crystal  symmetry  experimental value  theory  result
Ti4TaN4  I4/m  -  the RPA on formation and cohesion (on r²SCAN's orbitals)  RPA atomization energy per atom 6.61 eV/atom
1T'-TaTe₂  No. 12  volume = 26.32 Å³/atom (diffraction)  rev-vdW-DF2  volume 26 Å³ per atom